{"compound": "NbV2B6", "space_group": "P6/mmm", "method": "DFT-r2SCAN", "mean atomic volume [Å3/atom]": 8}
{"compound": "LaSnO", "space_group": "P4/nmm", "method": "DFT-r2SCAN", "mean atomic volume [Å3/atom]": 24}
{"compound": "CaLa₂S₄", "space_group": "I4̄2d", "method": "DFT-r2SCAN", "mean atomic volume [Å3/atom]": 24}
{"compound": "Ba2YInTe5", "space_group": "Cmc21", "observed": "volume = 35.49 Å³/atom (153 K, diffraction)", "method": "DFT-HSE06", "mean atomic volume [Å3/atom]": 37}